Simulation summary

DFT (PBE) gives CeP2Re4 (space group Cmmm, #65) a formation energy from the elements of -0.60 eV atom⁻¹. DFT (r2SCAN) predicts that KS8V5 (space group Cm, #8) has a formation energy from the elements of -1.30 eV atom⁻¹. DFT (PBEsol) gives CsTl4BrF4 (space group P2/m) a formation energy from the elements of -1.61 eV atom⁻¹. DFT (PBE) gives Sc6NiSi3 (space group Cmcm) (no spin) a formation energy from the elements of -0.65 eV atom⁻¹. DFT (r2SCAN) gives CuPdScY (space group P4/nmm, #129) a formation energy from the elements of -0.56 eV atom⁻¹. r2SCAN+rVV10 gives AsGe3KS5 (space group P1, #1) a formation energy from the elements of -0.53 eV atom⁻¹. DFT (PBE) predicts that antifluorite rubidium selenide has a formation energy from the elements of -1.06 eV atom⁻¹. DFT (r2SCAN) gives V2O5 (space group C2/m) a formation energy from the elements of -2.43 eV atom⁻¹. Experiment gives V2O5 (orthorhombic, Pmmn) a formation enthalpy of -1558 kJ/mol (298 K). DFT (r2SCAN) gives CCl2Li6 (space group Immm, #71) a formation energy from the elements of -0.75 eV atom⁻¹. DFT (r2SCAN) predicts that B2 MgSc (no spin) has a formation energy from the elements of -0.04 eV atom⁻¹. DFT (PBEsol) predicts that Mo3S2Cl6 (space group Cm) has a formation energy from the elements of -0.98 eV atom⁻¹. r2SCAN+rVV10 predicts that H2Se4TaV (space group Pm, #6) has a formation energy from the elements of -0.72 eV atom⁻¹. r2SCAN+rVV10 gives Ag2BaS2 (space group P-3m1, #164) a formation energy from the elements of -1.05 eV atom⁻¹. DFT (r2SCAN) gives Al3CuLu3Ni2 (space group P-62m, #189) a formation energy from the elements of -0.57 eV atom⁻¹. DFT (r2SCAN) gives Cl4MnTl (space group R-3, #148) a formation energy from the elements of -1.31 eV atom⁻¹. r2SCAN+rVV10 predicts that C12N2Br2F8 (space group C2/c) has a formation energy from the elements of -0.47 eV atom⁻¹. r2SCAN+rVV10 gives Br2Cl2Fr2Pd (space group I4/mmm, #139) a formation energy from the elements of -1.49 eV atom⁻¹. DFT (r2SCAN) predicts that copper(I) hexafluorophosphate (space group R-3, #148) has a formation energy from the elements of -2.36 eV atom⁻¹. r2SCAN+rVV10 predicts that Mg5Po3Te2 (space group Cmc21, #36) has a formation energy from the elements of -0.83 eV atom⁻¹. r2SCAN+rVV10 predicts that CsAgFe2Te4 (space group P2) has a formation energy from the elements of -0.35 eV atom⁻¹. r2SCAN+rVV10 predicts that Bi3SbTe3 (space group R3m) has a formation energy from the elements of -0.20 eV atom⁻¹. r2SCAN+U+rVV10 gives RbMnO2 (space group P21/m) a formation energy from the elements of -1.88 eV atom⁻¹. r2SCAN+U+rVV10 predicts that γ-iron oxyhydroxide (space group Cmc21, #36) has a formation energy from the elements of -1.46 eV atom⁻¹. As measured, it has a formation enthalpy of -549.6 kJ/mol (at 298 K, by acid-solution calorimetry). r2SCAN+D4 predicts that AsLiSTe (space group P1, #1) has a formation energy from the elements of -0.58 eV atom⁻¹. DFT (r2SCAN) gives Ba5Bi2O11 (space group Amm2, #38) a formation energy from the elements of -2.09 eV atom⁻¹. DFT (r2SCAN) predicts that BiCeNi (space group F-43m, #216) has a formation energy from the elements of -0.72 eV atom⁻¹. DFT (r2SCAN) predicts that B2C6NaY (space group P-6m2, #187) has a formation energy from the elements of -0.07 eV atom⁻¹. DFT (PBEsol) gives Li2ZnTiO4 (space group P21) a formation energy from the elements of -2.36 eV atom⁻¹. DFT (PBE) predicts that SrLa2ZnO5 (space group I4/mcm) has a formation energy from the elements of -2.76 eV atom⁻¹. r2SCAN+rVV10 predicts that As2LiTa (space group I-42d, #122) has a formation energy from the elements of -0.20 eV atom⁻¹. DFT (PBE) gives Pt3SiU2 (space group P63/mmc, #194) a formation energy from the elements of -0.72 eV atom⁻¹. DFT (r2SCAN) predicts that silver hydrosulfide (space group Ama2, #40) has a formation energy from the elements of -0.14 eV atom⁻¹.